At the HSE06 level, SnSb2Te4 (R-3m) shows a computed largest energy gap near the Fermi level of 0.478 eV and a computed energy separation between the highest filled and lowest empty states of 0.478 eV.
According to r2SCAN, phosphorus-site oxygen (O_{P}) (site 1 of 2) in Al₆P₅N (P31m) (1 in 15) has a computed largest energy gap near the Fermi level of 1.480 eV and a computed energy separation between the highest filled and lowest empty states of 0.000 eV.
At the LAK level, neutral titanium on the zirconium site (Ti_{Zr}) in zirconium titanium oxide ZrTiO₄ (I4̄m2) (30-atom cell) shows a computed largest energy gap near the Fermi level of 2.826 eV and a computed energy separation between the highest filled and lowest empty states of 2.826 eV. As measured, undoped ZrTiO4 (alloy, Pbcn) has a band gap of 3.65 eV (diffuse reflectance at room temperature).
At the PBE level, carbon-site boron (B_{C}) (next to 1 Si) in ZrSiC₂ (R3m) (under +3.6% of biaxial strain in the (0001) plane (on the ordered crystal's own axes), 1 in 14) shows a computed largest energy gap near the Fermi level of 0.852 eV and a computed energy separation between the highest filled and lowest empty states of 0.000 eV.
According to PBE0, bismuth-site silicon (Si_{Bi}) (site 2 of 2) in Bi₂VAsO₈ (C2) (1 in 4) has a computed largest energy gap near the Fermi level of 2.121 eV and a computed energy separation between the highest filled and lowest empty states of 0.000 eV.
According to HSE06@PBE, a neutral vacancy on the sulfur sublattice (V_{S}) (site 4 of 7) in zinc sulfide ZnS (Cm) (42-atom cell) has a computed largest energy gap near the Fermi level of 2.847 eV and a computed energy separation between the highest filled and lowest empty states of 2.847 eV. In the lab, undoped ZnS (phase not stated) shows a band gap of 3.6 eV (bulk).
According to HSE06, the lead titanium tin oxide Pb₃Ti₂SnO₉ (P4mm) has a computed largest energy gap near the Fermi level of 2.910 eV and a computed energy separation between the highest filled and lowest empty states of 2.910 eV.
At the PBE level, layered LiCoO2 (R-3m) (under +2% of biaxial strain in the (0001) plane) shows a computed largest energy gap near the Fermi level of 0.965 eV and a computed energy separation between the highest filled and lowest empty states of 0.965 eV.